| Formula | Space group | Case | expt. | Theory | Remark | Result |
|---|---|---|---|---|---|---|
| Sr4Al2C | I41/amd, no. 141 | on the lattice of Sr4In2C | - | AM05 | - | calculated band-gap energy 0.00 eV |
| Ga3Al3P4Sb2 | P3m1 | - | - | HLE17 | doubtful: the gap is so narrow that the bands may be inverted | average electron effective mass 0.11 m_0 |
| C8H12S4 | P-1, no. 2 | - | - | r2SCAN+rVV10 | - | calculated smallest direct gap 1.809 eV |
| Ru2NiSnSi2 | P4/mmm | on the lattice of Ru2NiGeSi2 | - | hybrid DFT (HSE06) | doubtful: a control may not isolate what it is meant to, or may not be quite as described | Hill-averaged shear modulus G_H 86.52 GPa; Young's modulus E in the Hill approximation 238.1 GPa; single-crystal elastic constant C11 479.0 GPa; single-crystal elastic constant C12 196.4 GPa; single-crystal elastic constant C13 268.2 GPa; single-crystal elastic constant C33 461.4 GPa |
| neptunium disilicide | C2/c, no. 15 | +4.5% biaxial strain in the (001) plane | - | DFT-PBEsol | doubtful: the result may have an error that comes from the set-up or the analysis | largest atomic spin magnetic moment 3.461 μ_B |
| Ti2CrIr2NiAl2 | P-4m2, no. 115 | - | - | PET-OMat-S (machine-learned potential) | without LO-TO splitting | highest Γ-point phonon frequency 343 cm⁻¹ |
| C4H6N6O3 | C2/c | -2.4% biaxial strain in the (001) plane | - | rVV10 | doubtful | average electron effective mass 8.47 m_0 |
| RuAg3Cu4 | P2/m, no. 10 | - | - | SevenNet-0 (machine-learned potential) | - | K_0 121 GPa |
| 1T-niobium disulfide | - | at 0.5 GPa | - | r2SCAN+D3(BJ) | - | DOS within ~0.2 eV of E_F 0.599 states/eV per atom; Fermi velocity averaged over the Fermi surface 4.518 10⁵ m/s |
| MgPd2Zn | P4/mmm, no. 123 | P4/mmm order with 33% unlike pairs | - | r2SCAN+SOC | - | energy difference ΔE with respect to the Fm-3m ordered configuration 3.711 meV atom⁻¹ |
| carbon diselenide | Pa-3, no. 205 | at 1 GPa | - | r2SCAN+rVV10 | - | volume per atom 26.8 Å³/atom |
| Ta2Re2STe7 | P3m1, no. 156 | - | - | DFT (LDA) | - | DOS within ~0.4 eV of E_F 0.766 states/eV per atom; largest atomic spin magnetic moment 0.000 μ_B |
| LiZrPd2 | P63/mmc, no. 194 | - | - | DFT-PBEsol | without LO-TO splitting | highest Γ-point phonon frequency 457 cm⁻¹ |
| Cu2AuIn | P4/mmm, no. 123 | - | - | SCAN+rVV10 | - | enthalpy of formation -0.10 eV per atom |
| MnFePtPd | Imm2, no. 44 | on the lattice of MnFePtNi | - | hybrid DFT (HSE06) | - | calculated band-gap energy 0.00 eV |
| xenon | P63/mmc, no. 194 | - | - | rVV10 | without LO-TO splitting | highest Γ-point phonon frequency 55 cm⁻¹ |
| Al4As3Sb | I212121, no. 24 | - | - | DFT-PBEsol | - | Poisson's ratio from the Hill-averaged bulk and shear moduli 0.271; H_V (empirical estimate) 5.441 GPa; polycrystalline longitudinal sound velocity 5.442 km s⁻¹; aggregate shear-wave velocity V_S 3.052 km s⁻¹; Debye temperature Θ_D from the average sound velocity 348.7 K |
| SbBiTe3 | C2/m, no. 12 | - | - | rev-vdW-DF2 | - | enthalpy of formation -0.15 eV per atom |
| SnSi4O9 | C2 | at 4.5 GPa | - | hybrid DFT (HSE06) | - | volume per atom 10.8 Å³/atom |
| ZnMoN2 | P63mc, no. 186 | - | - | DFT-PBEsol | - | R(589 nm) 41.31 %; refractive index at 589 nm 4.202; extinction coefficient at 589 nm 1.256; refractive index at 193 nm 2.241; extinction coefficient at 193 nm 2.468 |
| MgSe2 | R-3m, no. 166 | - | - | DFT (LDA) | - | DOS within ~0.2 eV of E_F 0.117 states/eV per atom |
| Hf4ScGaN2 | P-6m2, no. 187 | - | - | DFT-PBEsol | - | DOS within ~0.2 eV of E_F 0.575 states/eV per atom |
| Ga2Se2Te | I41md, no. 109 | - | volume 28.26 Å³/atom (diffraction) | SOGGA | - | volume per atom 27.6 Å³/atom |
| Fe4IrAl5 | P4/mmm, no. 123 | +0.8% biaxial strain in the (001) plane | - | DFT-PBEsol | - | DOS within ~0.2 eV of E_F 0.898 states/eV per atom; spin polarisation of the electronic states near the Fermi level -69.16 %; largest atomic spin magnetic moment 0.777 μ_B; strain energy per atom 1.526 meV atom⁻¹; mean biaxial stress (tension positive) 2.487 GPa |